PET-OMATPES (a learned potential that was trained on r2SCAN), at its own relaxed structure and not DFT's gives monoclinic CuF2 a volume of 11.4 Å³ per atom. In the lab, it shows a volume of 11.45 Å³/atom (diffraction).
BEEF-vdW gives CeB6 in Pm-3m a volume of 10.1 Å³ per atom. As measured, it has a volume of 10.14 Å³/atom (298 K, diffraction).